DFT-PBE gives Cd3CrZr2 (Pc) a largest atomic moment of 3.66 μB, a magnetisation of 0.00 T, a size of the spin polarisation at Fermi level of 0.0 % and a lead of parallel spins over the best other order of -278 meV per magnetic atom.
r2SCANh predicts that BeAl2SeS3 (Pmn21) has a computed band gap of 3.41 eV.
r2SCAN+rVV10 predicts that H2TeO4 (P21/c) has a bulk modulus of 62 GPa.
r2SCAN+U predicts that Fe2Co3O8 (R-3m) has a volume of 9.9 Å³/atom.
r2SCAN+rVV10 gives TlAgF2 (C2/c) a density of 8.91 g/cm³, an energy above competing phases of 47 meV/atom and a cohesive energy of 3.35 eV/atom.
DFT-PBE gives AlPtSc (Pnma) a volume of 17.7 Å³/atom.
r2SCAN+U gives Fe3CoO6 (R3) a density of 5.48 g/cm³ and an energy above competing phases of 42 meV/atom.
DFT (r2SCAN) gives YTi2Si2C (P4/mmm) a volume of 16.1 Å³/atom.
DFT (r2SCAN) gives V2CuS4 (I41/amd) a spin polarisation of a current along its best direction of 0.0 %, a largest altermagnetic splitting of 0.00 eV, a mean altermagnetic splitting of 0.000 eV and a lead of the best altermagnetic order over the best other of -24.2 meV per magnetic atom.
DFT-PBE gives BaHo2NiO5 (Immm) a density of 8.15 g/cm³ and an energy above competing phases of 88 meV/atom.
DFT-PBE predicts that Fe3LaSi2 (Imma) has a volume of 14.8 Å³/atom.
r2SCAN+U predicts that orthorhombic FeGdO3 has a density of 7.51 g/cm³. As measured, it has a density of 7.52 g/cm³ (orthorhombic perovskite).
HSE06+D3 predicts that MgRaGeTe4 (I-4) has a formation energy of -0.84 eV/atom.
DFT-PBE gives MnVSi4 (P4/mmm) (ISPIN = 1) a density of 4.95 g/cm³, a cohesive energy of 4.96 eV/atom and a states at Fermi level of 0.69 per eV per atom.
DFT (r2SCAN) gives ZnAuY2 (P4/mmm) (ISPIN = 1) a formation energy of -0.66 eV/atom.
DFT (r2SCAN) gives Bi5Pr4Li2Cs4 (P-3m1) a density of 5.07 g/cm³, an energy above competing phases of 15 meV/atom and a states at Fermi level of 0.30 per eV per atom.
DFT (r2SCAN) gives Ti2SiO5 (I41/amd) a volume of 11.6 Å³/atom.
DFT (r2SCAN) gives Ba3GeO5 (I4/mcm) a volume of 17.3 Å³/atom.
r2SCAN+rVV10 predicts that La4BiO4I (Cmmm) has a volume of 22.7 Å³/atom.
DFT (r2SCAN) predicts that CoSc2LiSi2 (P-62m) has a density of 3.68 g/cm³, an energy above competing phases of 29 meV/atom, a cohesive energy of 4.61 eV/atom and a states at Fermi level of 0.40 per eV per atom.
DFT-PBE predicts that AlMnSi (Fdd2) has a magnetic moment of 0.00 μB/atom.
hybrid DFT (HSE06) gives Sr2CmTaO6 (P21/c) a computed band gap of 4.51 eV.
r2SCAN+rVV10 predicts that Ba2MnS3 (Pnma) has a magnetic moment of 0.00 μB/atom.
r2SCAN+U+rVV10 gives 2H-NiCsF3 (remark: the magnetic order is undecided) a largest atomic moment of 1.73 μB, a magnetisation of 0.27 T and a lead of parallel spins over the best other order of 0.0 meV per magnetic atom. As measured, it has an ordered moment of 2.26 μB (for Ni, neutron diffraction). As measured, NiCsF3 (phase not stated) has a saturation moment per atom of 0.12 μB (4.2 K, not the form ordering near 2.7 K).